First-principles data

At the GGA-PBEsol level, orthorhombic CsYHgSe3 [Cmcm] (-0.75% [010] uniaxial strain) shows a V/N of 30 A^3/atom. In experiments on unstrained CsYHgSe3 (Cmcm), the volume is 30.65 Å³/atom (153 K, diffraction).
According to GGA-PBEsol, tetragonal PSeO [I4/mmm] (remark: without LO-TO splitting) has an ω_max(Γ) of 440 cm^-1.